DFT-PBE run on orthorhombic Ta-Nb-Ru-Co compound TaNbRu₅Co in #25 finished: density = 12.14 g/cm³, mean distance to the nearest neighbour = 2.700 Å, lattice constant a = 3.859 Å, lattice constant b = 3.863 Å, lattice constant c = 7.689 Å, mean distance from the Co site to its 12 nearest neighbours = 2.706 Å
DFT-PBEsol run on BaCaTi2O6 in Fm-3m, -2.4% biaxial strain in the (001) plane finished: density = 5.255 g/cm³, mean distance to the nearest neighbour = 2.087 Å, shortest distance from Ba to its first shell of neighbours = 2.705 Å, longest distance from Ba to its first shell of neighbours = 2.762 Å, strain normal to the (001) plane = 1.658 %
DFT-PBEsol run on orthorhombic Ru-Co-Cu compound RuCo₃Cu₂ in #47 finished: density = 9.911 g/cm³, mean distance to the nearest neighbour = 2.426 Å, lattice constant a = 2.464 Å, lattice constant b = 3.589 Å, lattice constant c = 7.672 Å, mean distance from the Cu site to its 12 nearest neighbours = 2.545 Å
DFT-PBEsol run on orthorhombic Al₆AsP₂Sb₃ in #25 finished: density = 3.686 g/cm³, mean distance to the nearest neighbour = 2.505 Å, lattice constant a = 4.139 Å, lattice constant b = 4.139 Å, lattice constant c = 17.46 Å, mean distance from the Al site to its 4 nearest neighbours = 2.533 Å
DFT-PBE run on trigonal magnesium mercury oxide MgHg₇O₈ in #156 finished: density = 9.096 g/cm³, mean distance to the nearest neighbour = 2.205 Å, lattice constant a = 3.646 Å, lattice constant c = 24.67 Å, mean distance from the Hg site to its 4 nearest neighbours = 2.288 Å
PBE+D3(BJ) run on orthorhombic B₇N₈Sc in #35 finished: density = 2.563 g/cm³, mean distance to the nearest neighbour = 1.483 Å, lattice constant a = 5.316 Å, lattice constant b = 12.50 Å, lattice constant c = 4.537 Å, mean distance from the Sc site to its 3 nearest neighbours = 1.850 Å
DFT-PBE run on cubic rubidium tin sulfide Rb₄SnS₄ in #215 finished: density = 3.069 g/cm³, mean distance to the nearest neighbour = 2.856 Å, lattice constant a = 6.830 Å, mean distance from the Rb site to its 7 nearest neighbours = 3.483 Å
DFT-PBE run on trigonal niobium zirconium tin sulfide NbZrSnS₆ in #156 finished: density = 4.258 g/cm³, mean distance to the nearest neighbour = 2.557 Å, lattice constant a = 4.478 Å, lattice constant c = 11.12 Å, mean distance from the Nb site to its 8 nearest neighbours = 2.588 Å
rev-vdW-DF2 run on monoclinic Re₄S₃Se₄Te in #6 finished: density = 8.779 g/cm³, mean distance to the nearest neighbour = 2.461 Å, lattice constant a = 5.842 Å, lattice constant b = 3.119 Å, lattice constant c = 13.34 Å, β of the conventional cell = 90.54 °
DFT-PBE run on tetragonal hafnium zirconium selenide HfZrSe₄ in #123 finished: density = 6.833 g/cm³, mean distance to the nearest neighbour = 2.842 Å, lattice constant a = 4.650 Å, lattice constant c = 6.582 Å, mean distance from the Se site to its 4 nearest neighbours = 2.848 Å
DFT-PBEsol run on trigonal BN₃Sc₂ in #164 finished: density = 4.281 g/cm³, mean distance to the nearest neighbour = 2.068 Å, lattice constant a = 2.995 Å, lattice constant c = 7.125 Å, mean distance from the B site to its 6 nearest neighbours = 1.967 Å
DFT-PBE run on CuNi2AuSn2 in P-3m1 finished: density = 10.78 g/cm³, mean distance to the nearest neighbour = 2.639 Å, lattice constant a = 4.487 Å, lattice constant c = 5.437 Å, mean distance from the Ni site to its 11 nearest neighbours = 2.799 Å
DFT-PBE run on hexagonal B₂C₂Ge₃Zn₃ in #187 finished: density = 5.752 g/cm³, mean distance to the nearest neighbour = 2.105 Å, lattice constant a = 3.511 Å, lattice constant c = 12.43 Å, mean distance from the Zn site to its first shell of neighbours = 2.898 Å
DFT-PBEsol run on monoclinic Cu-Al compound Cu₃Al₄ in #12 finished: density = 4.824 g/cm³, mean distance to the nearest neighbour = 2.441 Å, lattice constant a = 11.44 Å, lattice constant b = 3.902 Å, lattice constant c = 4.917 Å, β of the conventional cell = 110.6 °
PBE+D3(BJ) run on InSbSeTe2 in R3m finished: density = 6.527 g/cm³, mean distance to the nearest neighbour = 2.931 Å, lattice constant a = 4.184 Å, lattice constant c = 28.73 Å, mean distance from the In site to its 6 nearest neighbours = 2.913 Å
DFT-PBE run on orthorhombic silver gallium aluminum sulfide Ag₂GaAlS₄ in #40 finished: density = 4.111 g/cm³, mean distance to the nearest neighbour = 2.327 Å, lattice constant a = 7.979 Å, lattice constant b = 8.124 Å, lattice constant c = 10.98 Å
DFT-PBEsol run on orthorhombic tin carbide in #58 finished: density = 6.728 g/cm³, mean distance to the nearest neighbour = 1.862 Å, lattice constant a = 5.858 Å, lattice constant b = 6.245 Å, lattice constant c = 3.528 Å, mean distance from the Sn site to its 3 nearest neighbours = 2.226 Å
DFT-PBEsol run on monoclinic titanium iridium platinum silicide TiIr₂PtSi₄ in #6 finished: density = 10.34 g/cm³, mean distance to the nearest neighbour = 2.413 Å, lattice constant a = 5.559 Å, lattice constant b = 3.760 Å, lattice constant c = 5.827 Å, β of the conventional cell = 102.8 °
DFT-PBEsol run on rhombohedral Nb-W-Al compound Nb₃W₃Al₂ in #155 finished: density = 11.45 g/cm³, mean distance to the nearest neighbour = 2.593 Å, lattice constant a = 7.146 Å, lattice constant c = 8.701 Å, mean distance from the W site to its 14 nearest neighbours = 2.927 Å
DFT-PBEsol run on L12 In₃Sc finished: density = 7.320 g/cm³, mean distance to the nearest neighbour = 3.149 Å, lattice constant a = 4.454 Å, mean distance from the Sc site to its 12 nearest neighbours = 3.149 Å; vs lab value: a = 4.477 Å (Cu3Au type)
DFT (LDA) run on monoclinic scandium yttrium indium nitride Sc₃YIn₂N₆ in #12 finished: density = 6.221 g/cm³, mean distance to the nearest neighbour = 2.246 Å, lattice constant a = 10.26 Å, lattice constant b = 4.585 Å, lattice constant c = 6.459 Å, β of the conventional cell = 109.2 °
DFT (r2SCAN) run on RhCu2Al3 in Fmm2 finished: density = 6.280 g/cm³, mean distance to the nearest neighbour = 2.421 Å, lattice constant a = 4.662 Å, lattice constant b = 8.370 Å, lattice constant c = 8.429 Å, mean distance from the Rh site to its 13 nearest neighbours = 2.794 Å
DFT (r2SCAN) run on Mg2TlZn in F-43m finished: density = 6.204 g/cm³, mean distance to the nearest neighbour = 3.025 Å, lattice constant a = 6.985 Å, mean distance from the Zn site to its 8 nearest neighbours = 3.025 Å
DFT-PBE run on Rh in Fm-3m finished: density = 12.15 g/cm³, mean distance to the nearest neighbour = 2.709 Å, lattice constant a = 3.831 Å, mean distance from the Rh site to its 12 nearest neighbours = 2.709 Å; vs lab value: density 12.41 g/cm³ (ccp, 293 K), a = 3.803 Å (fcc)
DFT-PBEsol run on luzonite-type Ga₃InP₄ finished: density = 4.354 g/cm³, mean distance to the nearest neighbour = 2.388 Å, lattice constant a = 5.548 Å, mean distance from the P site to its 4 nearest neighbours = 2.404 Å
rev-vdW-DF2 run on trigonal BiGe₂InS₅ in #156 finished: density = 5.210 g/cm³, mean distance to the nearest neighbour = 2.672 Å, lattice constant a = 3.886 Å, lattice constant c = 15.34 Å, mean distance from the In site to its 6 nearest neighbours = 2.701 Å
DFT-PBEsol run on monoclinic Rh-Pt-Co-Al compound RhPtCo₃Al₁₀ in #6 finished: density = 5.300 g/cm³, mean distance to the nearest neighbour = 2.439 Å, lattice constant a = 4.978 Å, lattice constant b = 4.158 Å, lattice constant c = 11.51 Å, β of the conventional cell = 101.7 °
DFT-PBEsol run on MnFeNi2 in Pmmm finished: density = 8.730 g/cm³, mean distance to the nearest neighbour = 2.461 Å, lattice constant a = 2.480 Å, lattice constant b = 3.532 Å, lattice constant c = 4.955 Å, mean distance from the Ni site to its 12 nearest neighbours = 2.485 Å
DFT-PBEsol run on cubic Mn-Au compound MnAu in #221 (remark: not the ground state) finished: density = 13.16 g/cm³, mean distance to the nearest neighbour = 2.743 Å, lattice constant a = 3.168 Å, mean distance from the Au site to its 8 nearest neighbours = 2.743 Å; vs lab value: a = 3.255 Å (β, CsCl type)
DFT-PBE run on NaCrO2 in C2/m finished: density = 4.274 g/cm³, mean distance to the nearest neighbour = 2.110 Å, lattice constant a = 5.130 Å, lattice constant b = 3.016 Å, lattice constant c = 5.650 Å, β of the conventional cell = 108.0 °
DFT-PBEsol run on RuScAl2O6 in R3 finished: density = 5.046 g/cm³, mean distance to the nearest neighbour = 1.903 Å, lattice constant a = 5.023 Å, lattice constant c = 13.37 Å, mean distance from the Ru site to its 6 nearest neighbours = 2.050 Å
rVV10 run on cubic rhenium ditelluride in #205 finished: density = 9.993 g/cm³, mean distance to the nearest neighbour = 2.741 Å, lattice constant a = 6.645 Å, shortest distance from Re to another atom = 2.741 Å; vs lab value: ReTe2 (orthorhombic, Pbca): density 9.712 g/cm³ (calculated from lattice constants)